Computed values

monoclinic Ge5Te6 [#15], temperature: 300 by Boltzmann equation in r²SCAN → mean lattice thermal conductivity in r2SCAN at 300 K 0.377 W/(m K), lattice thermal conductivity in its worst direction at 300 K by the Boltzmann equation in r2SCAN 0.31 W/(m K), ratio of the best direction's lattice thermal conductivity to the worst's at 300 K by the Boltzmann equation in r2SCAN 1.68, mean width of the phonons, as a share of their frequency, at 300 K by the Boltzmann equation in r2SCAN 6.11 %, share of the lattice thermal conductivity that is tunnelling between modes at 300 K by the Boltzmann equation in r2SCAN 41.37 %
Sr3(BO3)2 [Pnnm], temperature: 300 by Boltzmann equation in r²SCAN → mean lattice thermal conductivity in r2SCAN at 300 K 3.07 W/(m K), lattice thermal conductivity in its worst direction at 300 K by the Boltzmann equation in r2SCAN 2.95 W/(m K), ratio of the best direction's lattice thermal conductivity to the worst's at 300 K by the Boltzmann equation in r2SCAN 1.07, mean width of the phonons, as a share of their frequency, at 300 K by the Boltzmann equation in r2SCAN 2.50 %, share of the lattice thermal conductivity that is tunnelling between modes at 300 K by the Boltzmann equation in r2SCAN 8.00 %
monoclinic AgGaMgSe3 [#9], temperature: 300 by Boltzmann equation in r²SCAN → mean lattice thermal conductivity in r2SCAN at 300 K 1.36 W/(m K), lattice thermal conductivity in its worst direction at 300 K by the Boltzmann equation in r2SCAN 1.17 W/(m K), ratio of the best direction's lattice thermal conductivity to the worst's at 300 K by the Boltzmann equation in r2SCAN 1.33, mean width of the phonons, as a share of their frequency, at 300 K by the Boltzmann equation in r2SCAN 3.34 %, share of the lattice thermal conductivity that is tunnelling between modes at 300 K by the Boltzmann equation in r2SCAN 9.44 %
MgZn2Se3 [Cmc21], temperature: 300 by Boltzmann equation in r²SCAN → mean lattice thermal conductivity in r2SCAN at 300 K 11.8 W/(m K), lattice thermal conductivity in its worst direction at 300 K by the Boltzmann equation in r2SCAN 10.99 W/(m K), ratio of the best direction's lattice thermal conductivity to the worst's at 300 K by the Boltzmann equation in r2SCAN 1.16, mean width of the phonons, as a share of their frequency, at 300 K by the Boltzmann equation in r2SCAN 0.90 %, share of the lattice thermal conductivity that is tunnelling between modes at 300 K by the Boltzmann equation in r2SCAN 1.04 % [experimental value: MgZn2Se3 (alloy, P63mc): thermal conductivity 2.287 W/(m K) (295 K, photopyroelectric calorimetry)]
monoclinic ClGe2La3 [#12], temperature: 300 by Boltzmann equation in r²SCAN (remark: without scattering by electrons; metallic, and in good metals electrons carry most of the heat; the lattice part leaves out scattering by electrons, so may be too high) → mean lattice thermal conductivity in r2SCAN at 300 K 3.87 W/(m K), lattice thermal conductivity in its worst direction at 300 K by the Boltzmann equation in r2SCAN 3.16 W/(m K), ratio of the best direction's lattice thermal conductivity to the worst's at 300 K by the Boltzmann equation in r2SCAN 1.40
hexagonal In2SSe2 [#169], temperature: 300 by Boltzmann equation in r²SCAN → mean lattice thermal conductivity in r2SCAN at 300 K 1.6 W/(m K), lattice thermal conductivity in its worst direction at 300 K by the Boltzmann equation in r2SCAN 1.56 W/(m K), ratio of the best direction's lattice thermal conductivity to the worst's at 300 K by the Boltzmann equation in r2SCAN 1.06, mean width of the phonons, as a share of their frequency, at 300 K by the Boltzmann equation in r2SCAN 2.39 %, share of the lattice thermal conductivity that is tunnelling between modes at 300 K by the Boltzmann equation in r2SCAN 8.97 %
orthorhombic ordered Mg0.5Zn0.5O [#33], temperature: 300 by Boltzmann equation in r²SCAN → mean lattice thermal conductivity in r2SCAN at 300 K 24.93 W/(m K), lattice thermal conductivity in its worst direction at 300 K by the Boltzmann equation in r2SCAN 23.62 W/(m K), ratio of the best direction's lattice thermal conductivity to the worst's at 300 K by the Boltzmann equation in r2SCAN 1.14, mean width of the phonons, as a share of their frequency, at 300 K by the Boltzmann equation in r2SCAN 0.87 %, share of the lattice thermal conductivity that is tunnelling between modes at 300 K by the Boltzmann equation in r2SCAN 1.01 %
tetragonal ordered Ga0.5Al0.5Sb [#115], temperature: 300 by Boltzmann equation in r²SCAN → mean lattice thermal conductivity in r2SCAN at 300 K 43.8 W/(m K), lattice thermal conductivity in its worst direction at 300 K by the Boltzmann equation in r2SCAN 40.61 W/(m K), ratio of the best direction's lattice thermal conductivity to the worst's at 300 K by the Boltzmann equation in r2SCAN 1.12, mean width of the phonons, as a share of their frequency, at 300 K by the Boltzmann equation in r2SCAN 0.41 %, share of the lattice thermal conductivity that is tunnelling between modes at 300 K by the Boltzmann equation in r2SCAN 0.07 %
rhombohedral GaTeY2 [#166], temperature: 300 by Boltzmann equation in r²SCAN (remark: without scattering by electrons; metallic, and in good metals electrons carry most of the heat; the lattice part leaves out scattering by electrons, so may be too high) → mean lattice thermal conductivity in r2SCAN at 300 K 8.9 W/(m K), lattice thermal conductivity in its worst direction at 300 K by the Boltzmann equation in r2SCAN 8.22 W/(m K), ratio of the best direction's lattice thermal conductivity to the worst's at 300 K by the Boltzmann equation in r2SCAN 1.25
orthorhombic ordered Ga0.5Al0.5N [#33], temperature: 300 by Boltzmann equation in r²SCAN → mean lattice thermal conductivity in r2SCAN at 300 K 108.7 W/(m K), lattice thermal conductivity in its worst direction at 300 K by the Boltzmann equation in r2SCAN 107.06 W/(m K), ratio of the best direction's lattice thermal conductivity to the worst's at 300 K by the Boltzmann equation in r2SCAN 1.04, mean width of the phonons, as a share of their frequency, at 300 K by the Boltzmann equation in r2SCAN 0.32 %, share of the lattice thermal conductivity that is tunnelling between modes at 300 K by the Boltzmann equation in r2SCAN 0.14 %
zinc-blende GaAs [F-43m], temperature: 300 by Boltzmann equation in r²SCAN → mean lattice thermal conductivity in r2SCAN at 300 K 44.3 W/(m K), lattice thermal conductivity in its worst direction at 300 K by the Boltzmann equation in r2SCAN 44.30 W/(m K), ratio of the best direction's lattice thermal conductivity to the worst's at 300 K by the Boltzmann equation in r2SCAN 1.00, mean width of the phonons, as a share of their frequency, at 300 K by the Boltzmann equation in r2SCAN 0.47 %, share of the lattice thermal conductivity that is tunnelling between modes at 300 K by the Boltzmann equation in r2SCAN 0.29 % [experimental value: thermal conductivity 46 W/(m K) (typical value)]
Tb7Cu3Te12 [P31m], temperature: 300 by Boltzmann equation in r²SCAN → mean lattice thermal conductivity in r2SCAN at 300 K 1.63 W/(m K), lattice thermal conductivity in its worst direction at 300 K by the Boltzmann equation in r2SCAN 1.20 W/(m K), ratio of the best direction's lattice thermal conductivity to the worst's at 300 K by the Boltzmann equation in r2SCAN 1.55, mean width of the phonons, as a share of their frequency, at 300 K by the Boltzmann equation in r2SCAN 1.83 %, share of the lattice thermal conductivity that is tunnelling between modes at 300 K by the Boltzmann equation in r2SCAN 8.74 %